DFT results

## PbCd5Te2S4 (P1)
DFT (LDA) results
theoretical E_gap: 1.1 eV

## Ti3ZnAl3Si2 (P-62m)
DFT (r2SCAN) results
theoretical E_gap: 0.0 eV

## Ta2Au (Fmmm)
rSCAN results
theoretical E_gap: 0.0 eV

## BaMgZn2 (Amm2)
r2SCAN+SOC results
theoretical E_gap: 0.0 eV

## AgCuAl (Ama2)
rev-vdW-DF2 results
theoretical E_gap: 0.0 eV

## Mg3CdTe4 (P-4m2)
PBE0-1/3 results
theoretical E_gap: 3.9 eV
observed: Mg3CdTe4 (alloy, F-43m): band gap 2.8 eV (film)

## Mg2IrAl3 (R-3m)
vdW-DF-cx results
theoretical E_gap: 0.0 eV

## Mg2HgZn2O5 (R3m), at a pressure of 6 GPa
r2SCAN+D3(BJ) results
theoretical E_gap: 0.3 eV

## BaMgZrSe4 (P4/nbm), +1.6% biaxial strain in the (001) plane
DFT (r2SCAN) results
theoretical E_gap: 2.8 eV

## Sc3WRu4 (P4/mmm)
LAK results
theoretical E_gap: 0.0 eV

## magnesium cyanamide (P6_3/mmc), at a pressure of 4.5 GPa
hybrid DFT (HSE06) results
theoretical E_gap: 4.9 eV

## PdIn (Pm-3m), -1.6% uniaxial strain along [110]
WC results
theoretical E_gap: 0.0 eV
observed: unstrained PdIn (B2, Pm-3m): band gap 0 eV (a metal, no gap)

## Ca2NiPtGa (Imm2), at 1.5 GPa
DFT (PBEsol) results
theoretical E_gap: 0.0 eV

## CsAcF4 (P4/mmm)
hybrid DFT (HSE06) results
theoretical E_gap: 8.1 eV

## Cs5AgBr4 (I4/mmm)
PBEsol+D3(BJ) results
theoretical E_gap: 1.4 eV

## SnSi2O6 (Ima2)
HISS results
theoretical E_gap: 6.5 eV

## Ba3CaH4N4 (I4mm)
PBE0 results
theoretical E_gap: 3.3 eV

## CaPb2SnTe4 (P4/mmm), (001) biaxial strain, ε = +2.4%
rMGGAC results
remark: doubtful: the run may have ended in a false, metastable or unconverged electronic or spin state
theoretical E_gap: 1.4 eV

## LaCoSi (P4/nmm), constrained to the YCoSi lattice
DFT (r2SCAN) results
theoretical E_gap: 0.0 eV

## Au2ZnSiS4 (Pmn2_1)
hybrid DFT (HSE06) results
theoretical E_gap: 2.5 eV

## Ca2MgN6C6O6 (R-3)
r2SCAN+D3(BJ)-ATM results
theoretical E_gap: 4.7 eV

## AuSH (P-1)
SCAN results
theoretical E_gap: 0.8 eV

## gudmundite (FeSbS)
DFT (PBEsol) results
theoretical E_gap: 0.6 eV

## alpha-cristobalite silica
GW (G0W0@HSE06) results
theoretical E_gap: 9.2 eV
observed: SiO2 (quartz, P3121): band gap 9.0 eV (approximate)